- LaAlO3 in Cmcm: r²SCAN volume 13.6 Å³/atom; vs measured: LaAlO3 (Pm-3m): volume 11.11 Å³/atom (diffraction)
- Cr2SnSe5 in P-6m2: r²SCAN+rVV10 net moment 0.00 μB/atom